Computed values

* tin(II) selenide (SnSe), sheet: GLLB-SC calculated minimum direct energy gap 1.227 eV
* RbZn₄As₃ in P4/mmm, -1.6% uniaxial strain along [110]: HSE calculated minimum direct energy gap 0.722 eV; vs measured: unstrained RbZn4As3 (P4/mmm): band gap = 0.58 eV (polycrystal, Arrhenius fit of intrinsic resistivity above 595 K)